Calculated properties

formula & symmetry & case & lab value & functional & remark & highest Γ-point phonon frequency [cm^-1] \\
\hline
CdSbS2Br & No. 12 & uniaxially strained by -3% along [100] & - & r²SCAN & without LO-TO splitting & 321 \\
trigonal tellurium & - & 2 GPa & Te (crystalline tellurium (helical chains), P3121) at ambient pressure: highest zone-centre phonon = 144 cm⁻¹ (Raman spectroscopy) & r2SCAN+rVV10+SOC & without LO-TO splitting & 133 \\